C5H5Cl3Hf [P2_1/m, no. 11], at 1.5 GPa
functional: HSE06+D3
a-axis lattice constant: 6.336 Å
b-axis length: 10.35 Å
lattice parameter c: 6.545 Å
crystallographic density Dx: 3.011 g/cc
mean nearest-neighbour distance: 1.435 Å
mean bond length between the Hf site and its 8 nearest neighbours: 2.399 Å

W3Mo2Ru3 [Pm, no. 6], at 10 GPa
functional: r2SCAN
a-axis lattice constant: 5.424 Å
b-axis length: 4.375 Å
lattice parameter c: 5.427 Å
crystallographic density Dx: 14.82 g/cc
mean nearest-neighbour distance: 2.623 Å
minimum first-shell distance around W: 2.587 Å

L12 CrPd3
functional: PBEsol
a-axis lattice constant: 3.845 Å
crystallographic density Dx: 10.85 g/cc
mean nearest-neighbour distance: 2.719 Å

Sn2Pt3S5Se5 [P3m1, no. 156], at 8 GPa
functional: r²SCAN+D3(BJ)
a-axis lattice constant: 3.649 Å
lattice parameter c: 24.39 Å
crystallographic density Dx: 8.134 g/cc
mean nearest-neighbour distance: 2.489 Å
minimum first-shell distance around S: 2.401 Å
longest S bond length in the first coordination shell: 2.557 Å

C6H8I4Hg2N2 [P-1], at 4 GPa
functional: r²SCAN+D3(BJ)
a-axis lattice constant: 4.126 Å
b-axis length: 7.684 Å
lattice parameter c: 10.52 Å
crystallographic density Dx: 5.291 g/cc
mean nearest-neighbour distance: 1.563 Å
minimum first-shell distance around C: 1.083 Å

ScAgV2O7 [C2, no. 5], -2.4% uniaxial strain along [100]
functional: HSE06
a-axis lattice constant: 7.147 Å
b-axis length: 8.747 Å
lattice parameter c: 4.984 Å
crystallographic density Dx: 4.022 g/cc
mean nearest-neighbour distance: 1.786 Å
minimum first-shell distance around Ag: 2.340 Å

SrZrN2 [R-3m]
functional: r2SCAN
a-axis lattice constant: 3.376 Å
lattice parameter c: 17.77 Å
crystallographic density Dx: 5.875 g/cc
mean nearest-neighbour distance: 2.370 Å
expt.: a = 3.373, c = 17.676 Å (powder X-ray diffraction)

VPtS4 [P2/m, no. 10]
functional: r²SCAN+rVV10
a-axis lattice constant: 5.362 Å
b-axis length: 3.430 Å
lattice parameter c: 5.995 Å
crystallographic density Dx: 5.637 g/cc
mean nearest-neighbour distance: 2.384 Å
angle between the a and c axes of the conventional cell: 90.21 degrees

In3Ag2Co2Sb3 [P3m1], at 2 GPa
functional: r2SCAN
a-axis lattice constant: 4.173 Å
lattice parameter c: 13.77 Å
crystallographic density Dx: 8.346 g/cc
mean nearest-neighbour distance: 2.651 Å
minimum first-shell distance around Ag: 2.657 Å
longest Ag bond length in the first coordination shell: 3.305 Å

ThCr2Si2-type BaCu2S2, -0.75% uniaxial strain along [110]
functional: r2SCAN
a-axis lattice constant: 3.881 Å
lattice parameter c: 12.65 Å
crystallographic density Dx: 5.726 g/cc
mean nearest-neighbour distance: 2.561 Å
minimum first-shell distance around Ba: 3.253 Å
longest Ba bond length in the first coordination shell: 3.279 Å
expt.: unstrained BaCu2S2 (I4/mmm): a = 3.91 Å

cubic CaSiO3 perovskite [Pm-3m]
functional: r2SCAN
a-axis lattice constant: 3.571 Å
crystallographic density Dx: 4.236 g/cc
mean nearest-neighbour distance: 1.933 Å
expt.: density 4.23 g/cm³ (perovskite, 298 K)

C6F8O4 [P-1, no. 2]
functional: HSE06+D3
a-axis lattice constant: 4.489 Å
b-axis length: 5.311 Å
lattice parameter c: 10.02 Å
crystallographic density Dx: 2.130 g/cc
mean nearest-neighbour distance: 1.301 Å
minimum first-shell distance around O: 1.195 Å

C6H12 [P21/c]
functional: HSE06+D3
a-axis lattice constant: 5.269 Å
b-axis length: 11.00 Å
lattice parameter c: 10.20 Å
crystallographic density Dx: 1.024 g/cc
mean nearest-neighbour distance: 1.093 Å
angle between the a and c axes of the conventional cell: 112.6 degrees
expt.: a = 5.393 Å (single crystal, 110 K, single-crystal X-ray diffraction, on the paper's own axes)

GaSCl [Amm2, no. 38], +0.75% biaxial strain in the (001) plane
functional: HSE06+D3
a-axis lattice constant: 3.612 Å
b-axis length: 7.168 Å
lattice parameter c: 6.602 Å
crystallographic density Dx: 2.667 g/cc
mean nearest-neighbour distance: 2.145 Å
minimum first-shell distance around Cl: 2.123 Å

Ru2CoAgAl6 [Amm2, no. 38]
functional: r2SCAN
a-axis lattice constant: 4.390 Å
b-axis length: 4.394 Å
lattice parameter c: 14.24 Å
crystallographic density Dx: 6.415 g/cc
mean nearest-neighbour distance: 2.542 Å
minimum first-shell distance around Ag: 2.581 Å

PbCd2ZnSe4 [Cm, no. 8], +0.8% biaxial strain in the (010) plane
functional: HSE06
a-axis lattice constant: 15.62 Å
b-axis length: 4.259 Å
lattice parameter c: 8.217 Å
crystallographic density Dx: 5.738 g/cc
mean nearest-neighbour distance: 2.599 Å
minimum first-shell distance around Se: 2.466 Å

PdSn3 [Pmmn], -0.5% biaxial strain in the (001) plane
functional: r2SCAN
a-axis lattice constant: 3.507 Å
b-axis length: 5.982 Å
lattice parameter c: 8.880 Å
crystallographic density Dx: 8.246 g/cc
mean nearest-neighbour distance: 2.781 Å
minimum first-shell distance around Pd: 2.761 Å

Sn2Ge2SeTe3 [Pm, no. 6]
functional: r²SCAN+rVV10
a-axis lattice constant: 4.690 Å
b-axis length: 4.193 Å
lattice parameter c: 11.86 Å
crystallographic density Dx: 6.013 g/cc
mean nearest-neighbour distance: 2.724 Å
angle between the a and c axes of the conventional cell: 90.70 degrees

TaNbCo3Al3 [P4mm, no. 99]
functional: r2SCAN
a-axis lattice constant: 3.843 Å
lattice parameter c: 7.434 Å
crystallographic density Dx: 8.041 g/cc
mean nearest-neighbour distance: 2.499 Å
minimum first-shell distance around Ta: 2.416 Å
longest Ta bond length in the first coordination shell: 2.416 Å

Sc5Sb [Cmmm], at 2 GPa
functional: r2SCAN
a-axis lattice constant: 4.420 Å
b-axis length: 13.96 Å
lattice parameter c: 4.440 Å
crystallographic density Dx: 4.201 g/cc
mean nearest-neighbour distance: 3.124 Å
minimum first-shell distance around Sb: 3.133 Å

PdNiCuSn [Pmmm, no. 47]
functional: r2SCAN
a-axis lattice constant: 3.764 Å
b-axis length: 3.777 Å
lattice parameter c: 3.989 Å
crystallographic density Dx: 10.17 g/cc
mean nearest-neighbour distance: 2.666 Å

C6F4I2 [P2_1/c, no. 14], at 2 GPa
functional: HSE06+D3
a-axis lattice constant: 7.769 Å
b-axis length: 5.851 Å
lattice parameter c: 8.584 Å
crystallographic density Dx: 3.470 g/cc
mean nearest-neighbour distance: 1.463 Å
minimum first-shell distance around C: 1.335 Å
expt.: C6F4I2 (P21/c): a = 6.219, b = 11.617, c = 5.788 Å (180 K, X-ray diffraction, on the paper's own axes)

copper(I) tetracyanoborate (CuBC4N4) [P-43m, no. 215]
functional: HSE06
a-axis lattice constant: 5.441 Å
crystallographic density Dx: 1.839 g/cc
mean nearest-neighbour distance: 1.277 Å
minimum first-shell distance around C: 1.151 Å
longest C bond length in the first coordination shell: 1.151 Å
expt.: a = 5.431 Å (X-ray diffraction), density 1.94 g/cm³ (experimental density, not X-ray)

Fe8Ag [I4/mmm]
functional: PBEsol
a-axis lattice constant: 8.570 Å
lattice parameter c: 2.888 Å
crystallographic density Dx: 8.684 g/cc
mean nearest-neighbour distance: 2.399 Å

Y3RuSn3Ge2 [P-62m], -0.75% uniaxial strain along [1-100]
functional: r2SCAN
a-axis lattice constant: 7.429 Å
lattice parameter c: 4.199 Å
crystallographic density Dx: 7.119 g/cc
mean nearest-neighbour distance: 2.882 Å
minimum first-shell distance around Y: 3.038 Å
longest Y bond length in the first coordination shell: 3.418 Å

CuPtPd4Au2 [I4/mmm, no. 139]
functional: r2SCAN
a-axis lattice constant: 3.946 Å
lattice parameter c: 15.62 Å
crystallographic density Dx: 14.72 g/cc
mean nearest-neighbour distance: 2.717 Å

molybdenum iron boride (Mo2FeB2) [P4/mbm, no. 127], +2.4% biaxial strain in the (110) plane
functional: r2SCAN
a-axis lattice constant: 5.801 Å
lattice parameter c: 3.218 Å
crystallographic density Dx: 8.265 g/cc
mean nearest-neighbour distance: 2.138 Å
minimum first-shell distance around Mo: 2.335 Å
longest Mo bond length in the first coordination shell: 2.383 Å
expt.: unstrained Mo2FeB2 (P4/mbm): a = 5.782, c = 3.148 Å (powder), density 8.441 g/cm³

MoW2Se3Te3 [P3m1, no. 156]
functional: r²SCAN+rVV10
a-axis lattice constant: 3.426 Å
lattice parameter c: 20.63 Å
crystallographic density Dx: 8.578 g/cc
mean nearest-neighbour distance: 2.631 Å
minimum first-shell distance around Te: 2.725 Å
longest Te bond length in the first coordination shell: 2.750 Å

C5H3I2N [Fmm2]
functional: r²SCAN+D3(BJ)
a-axis lattice constant: 6.726 Å
b-axis length: 17.11 Å
lattice parameter c: 6.164 Å
crystallographic density Dx: 3.099 g/cc
mean nearest-neighbour distance: 1.335 Å
expt.: a = 6.804, b = 17.011, c = 6.196 Å (148 K, diffraction, on the paper's own axes)

BaSr3O3 [R3m, no. 160]
functional: HSE06
a-axis lattice constant: 8.222 Å
lattice parameter c: 9.935 Å
crystallographic density Dx: 3.839 g/cc
mean nearest-neighbour distance: 2.447 Å

Y2Ga2Se [R-3m, no. 166], +1.5% biaxial strain in the (0001) plane
functional: r2SCAN
a-axis lattice constant: 4.172 Å
lattice parameter c: 22.62 Å
crystallographic density Dx: 5.791 g/cc
mean nearest-neighbour distance: 2.771 Å
minimum first-shell distance around Ga: 2.483 Å
longest Ga bond length in the first coordination shell: 2.483 Å

YAgSe2 [C2/m, no. 12], -1.5% biaxial strain in the (100) plane
functional: r2SCAN
a-axis lattice constant: 15.62 Å
b-axis length: 4.127 Å
lattice parameter c: 7.108 Å
crystallographic density Dx: 5.722 g/cc
mean nearest-neighbour distance: 2.693 Å
minimum first-shell distance around Ag: 2.619 Å
expt.: unstrained YAgSe2 (orthorhombic, AgErSe2 type, P212121): density 5.79 g/cm³ (X-ray density)